Calculated properties

1. ordered Mg0.2Zn0.8O (R3m), +3% biaxial strain parallel to (0001), zero out-of-plane strain: PBEsol calculated energy gap 0.97 eV [lab value: Mg0.2Zn0.8O (wurtzite, P63mc): band gap = 3.58 eV (film, 300 K, UV-Vis transmittance and reflectance)]
2. Sc4COCl4, two-dimensional structure: PBE workfunction 4.30 eV